DFT results

Q: What does PET-OMAD-S (machine-learned potential) give for B2 ScPt (Pm-3m)?
A: The shear modulus (Hill average) is 40.79 GPa, the Young's modulus (Hill average) is 111.3 GPa, the elastic constant C11 is 168.4 GPa, the elastic constant C12 is 121.6 GPa, the elastic constant C44 is 59.24 GPa and the Poisson's ratio (Hill average) is 0.365.

Task: estimate the r2SCAN+rVV10 result for Mg6Zn2N (Fm-3m).
Answer: energy of formation -0.25 eV/atom

Q: What does r2SCAN+SOC give for Nb7Au (P4/mmm) (P = 16 GPa)?
A: The density of states within about 0.2 eV of the Fermi level is 0.800 states/eV per atom.

Q: What does DFT-HSE06 give for CoNiAgIr (Pmm2)?
A: The theoretical band gap is 0.00 eV.

Task: estimate the DFT-HSE06 result for Li3MoO3F3 (R3) (-1% biaxial strain in the (0001) plane).
Answer: theoretical band gap 5.61 eV

In experiments on unstrained MgGa2Se4 (defect chalcopyrite-like, tetragonal, I-4), the band gap is 2.96 eV (powder, 300 K, UV-Vis-NIR diffuse reflectance).
Q: What does evGW0@r2SCAN give for magnesium gallium selenide (Fd-3m) (in the unit cell of MgSc2Se4)?
A: The theoretical smallest direct gap is 1.407 eV.

Task: estimate the rMS-RPBEl result for BaMg2PtAu (I4mm).
Answer: volume 24.3 Å³/atom

Task: estimate the DFT-PBEsol result for Li2CdThTe4 (P2/m) (remark: doubtful).
Answer: mean electronic relative permittivity 10.57 and long-wavelength refractive index (mean over directions) 3.251

Q: What does optB88-vdW give for TaWMoRh (P4mm)?
A: The theoretical band gap is 0.00 eV.

Q: What does r2SCAN+rVV10 give for BaAg2SiSTe3 (Cm)?
A: The volume is 29.4 Å³/atom.

Task: estimate the DFT-r2SCAN result for AuAgIn3Sn (Pmm2).
Answer: volume 24.2 Å³/atom

Task: estimate the HSE06+BSE result for barium hexafluorogermanate (R-3m).
Answer: binding energy of the lowest direct exciton 2.265 eV, energy of the lowest bright exciton 7.076 eV and refractive index at 589 nm with excitons 1.562

Q: What does DFT-PBEsol give for Ca2Pt3Si (R-3m)?
A: The density of states within about 0.2 eV of the Fermi level is 0.469 states/eV per atom, the shear modulus (Hill average) is 58.74 GPa, the Young's modulus (Hill average) is 154.3 GPa, the elastic constant C11 is 250.0 GPa, the elastic constant C12 is 82.06 GPa and the elastic constant C13 is 85.11 GPa.

Q: What does MACE-MPA-0 (machine-learned potential) give for Ir2InAl (P4/mmm) (remark: without LO-TO splitting)?
A: The top optical phonon is 313 cm-1.

Q: What does DFT-r2SCAN give for Ag3AlGa2Se6 (P31m)?
A: The mean electron mass is 0.09 m_e.

Task: estimate the r2SCAN+rVV10 result for K2PbSeSO8 (R3m).
Answer: volume 14.3 Å³/atom